Calculated properties

[r²SCAN+rVV10] InGa3O6 (space group Cm): incompressibility = 65 GPa
[r2SCAN] orthorhombic Au₂O₃ (gold(III) oxide) (space group Fdd2, orthorhombic): incompressibility = 104 GPa
[r²SCAN+rVV10] rhombohedral Ca₅Y₃Se₈ (space group R3̄m, rhombohedral): incompressibility = 65 GPa
[r²SCAN+rVV10] orthorhombic La₂AlTe (space group Cmcm, orthorhombic): incompressibility = 55 GPa
[r²SCAN+U] rhombohedral BaMnF₆ (space group R3̄m, rhombohedral): incompressibility = 60 GPa
[r²SCAN+U] monoclinic Na₃FeO₃ (space group Cc, monoclinic): incompressibility = 60 GPa
[r²SCAN+rVV10] monoclinic SbTeSe (space group C2/m, monoclinic): incompressibility = 26 GPa
[PBEsol] Cu2MnSn (space group Fm-3m): incompressibility = 122 GPa
[r2SCAN] tetragonal Sc₅Ni₂Bi (space group I4/mcm, tetragonal): incompressibility = 56 GPa
[r2SCAN] trigonal Cs₂Al₂Sb₂O₇ (space group P3̄m1, trigonal): incompressibility = 46 GPa
[r2SCAN] Nb2SiC (space group P63/mmc): incompressibility = 217 GPa
[r2SCAN] orthorhombic Mn₅FeCo₆ (space group Cmmm, orthorhombic): incompressibility = 208 GPa
[r²SCAN+rVV10] monoclinic Sr₂Ge₂Se₅ (space group P2₁/c, monoclinic): incompressibility = 37 GPa
[r2SCAN] hexagonal Mn₃N (space group P6₃22, hexagonal): incompressibility = 92 GPa
[r2SCAN] B2 TiCo: incompressibility = 160 GPa; vs lab value: bulk modulus = 154 GPa
[r²SCAN+U] triclinic Cu₅V₂O₁₀ (space group P1̄, triclinic): incompressibility = 67 GPa
[r²SCAN+U] ilmenite-type manganese metastannate: incompressibility = 159 GPa; vs lab value: MnSnO3 (perovskite, Pnma): bulk modulus = 196 GPa (powder, isothermal, high-pressure phase, extrapolated to zero pressure, K' assumed 4, diamond anvil cell XRD)
[r2SCAN] orthorhombic LaY₂Pt (space group Pnma, orthorhombic): incompressibility = 50 GPa
[r2SCAN] tetragonal Zr₄Ir (space group I4/m, tetragonal): incompressibility = 115 GPa
[r2SCAN] cubic LaFe₄P₁₂ (space group Im3̄, cubic): incompressibility = 164 GPa; vs lab value: bulk modulus = 150 GPa (powder, high-pressure synchrotron XRD)
[r2SCAN] rhombohedral MgInGaO₄ (space group R3m, rhombohedral): incompressibility = 169 GPa
[r2SCAN] MgSn2O5 (space group C2/c): incompressibility = 155 GPa
[r2SCAN] BaMg2O3 (space group C2/m): incompressibility = 64 GPa
[r2SCAN] tetragonal Cu₂InBS₄ (space group I4̄2m, tetragonal): incompressibility = 95 GPa
[r²SCAN+rVV10] tetragonal Zn₂SnS₄ (space group I4̄2m, tetragonal): incompressibility = 45 GPa
[r2SCAN] rhombohedral Li₈TaNb₇O₂₄ (space group R3, rhombohedral): incompressibility = 119 GPa
[r2SCAN] A15 Mo3Pt (space group Pm-3n): incompressibility = 282 GPa
[r2SCAN] monoclinic Y₆Sb₅ (space group C2/m, monoclinic): incompressibility = 54 GPa
[r2SCAN] orthorhombic Mn₅Co₆Al (space group Cmmm, orthorhombic): incompressibility = 204 GPa
[r2SCAN] ZrTi2N (space group C2/m): incompressibility = 143 GPa
[r2SCAN] rhombohedral Y₂NiRu₃ (space group R3̄m, rhombohedral): incompressibility = 166 GPa
[r2SCAN] Pt2In3 (space group P-3m1): incompressibility = 128 GPa